PBE run on Ni2FeSi [Fm-3m], with the lattice vectors of Ru2FeSi (remark: without LO-TO splitting) finished: highest optical phonon frequency at Γ = 192 cm^-1
HSE06@PBE run on GaN (gallium nitride), ultrathin sheet finished: calculated smallest valence-to-conduction band gap at the same k-point = 3.726 eV
r2SCAN run on Ti6GaSn [P-6m2] (remark: doubtful: it includes the strain energy of another functional's geometry) finished: heat of formation = -0.33 eV atom⁻¹
PET-MAD-S 1.6 (machine-learned potential) run on ordered CdSnS0.5Te1.5 [Pmmm] finished: VRH shear modulus G = 25.85 GPa, E_Hill = 65.86 GPa
PET-OMAD-S (machine-learned potential) run on TiNiSi2 [P4/mmm], (110) plane strained biaxially by +0.75% finished: ΔE vs. the undeformed cell = 1.328 meV atom⁻¹, mean in-plane stress σ∥ (positive = tensile) = 2.276 GPa
MACE-MPA-0 (machine-learned potential) run on zinc-blende CdS [F-43m] (remark: without LO-TO splitting) finished: highest optical phonon frequency at Γ = 207 cm^-1 [experimental value: CdS (F-43m): highest zone-centre phonon 246 cm⁻¹ (film, 4.1 nm, 100 K, in situ resonant Raman)]
LDA run on NaAgSe [P4/nmm], -1.5% biaxial strain in the (001) plane finished: a = 4.069 Å, lattice parameter c = 7.193 Å, mass per unit volume = 5.852 g/cc, ⟨dNN⟩ = 2.790 Å, shortest center-to-vertex distance in the Ag coordination polyhedron = 2.727 Å, maximum distance from Ag to its first-shell neighbors = 3.192 Å
PBEsol run on OsNi2Si [Fm-3m] finished: cell volume per atom = 11.7 Å³ per atom
PBE run on ordered Ge0.75Si0.25O2 [P2/m], +2% biaxial strain in (100), no Poisson relaxation finished: average electron effective mass = 0.22 m₀
HSEsol run on LiNa2CuSe2 [P-6m2] finished: calculated band gap = 1.47 eV
GW (G₀W₀@PBE) run on HfSiO4 (hafnium silicate) [Cmmm] finished: calculated smallest valence-to-conduction band gap at the same k-point = 3.741 eV
PBE run on ordered Sn0.5Si0.5O2 [F-43m] (remark: doubtful) finished: calculated smallest valence-to-conduction band gap at the same k-point = 2.796 eV
r2SCAN run on Nb2CAs MAX phase [P63/mmc] finished: a = 3.345 Å, lattice parameter c = 11.87 Å, mass per unit volume = 7.875 g/cc, ⟨dNN⟩ = 2.342 Å [experimental value: a = 3.324 Å (powder, X-ray diffraction), density 8.025 g/cm³ (theoretical density from lattice parameters)]
SevenNet-l3i5 (machine-learned potential) run on CdHgSe2 [R3m] finished: heat of formation = -0.42 eV atom⁻¹
PBE run on TiWSi4 [F222], +0.8% biaxial strain in the (001) plane finished: cell volume per atom = 14.1 Å³ per atom
PET-MAD-S 1.6 (machine-learned potential) run on Li5NaCl6 [C2/m] finished: heat of formation = -2.08 eV atom⁻¹
PET-OMat-S (machine-learned potential) run on Ni3CuAl4 [P4/mmm], under uniaxial strain of +3% in the [001] direction, other dimensions fixed finished: ΔE vs. the undeformed cell = 5.978 meV atom⁻¹, σ (uniaxial, tension positive) = 4.969 GPa
vdW-DF run on YPb2NbO6 [Amm2] (remark: doubtful: it includes the strain energy of another functional's geometry) finished: heat of formation = -2.48 eV atom⁻¹
PBEsol run on ordered Hf0.5Zr0.5O2 [Pc], (100) plane strained biaxially by +1% finished: hole effective mass (harmonic mean over directions) = 2.598 m₀, ΔE vs. the undeformed cell = 2.679 meV atom⁻¹, mean in-plane stress σ∥ (positive = tensile) = 3.737 GPa
PET-OMAD-S (machine-learned potential) run on ordered Zr0.5Ti0.5O2 [Cmmm], shear strain of +3% between the [100] and [010] directions finished: frequency of the lowest Γ-point optical mode (negative values denote imaginary frequencies) = -177.5 cm^-1
GW (G₀W₀@PBE) run on RbO4Cl [F-43m], (001) plane strained biaxially by +2.4% finished: calculated smallest valence-to-conduction band gap at the same k-point = 8.374 eV
PBEsol run on ordered Sn0.5Ge0.5Pb3 [Amm2] finished: cell volume per atom = 29.5 Å³ per atom
PBE0@PBE run on Zr3Si3N8 [R3], uniaxial strain ε = -1% along [0001] finished: calculated band gap = 4.47 eV
PBEsol run on ordered Sc0.5In0.25Al0.25N [C2/m] finished: calculated smallest valence-to-conduction band gap at the same k-point = 1.832 eV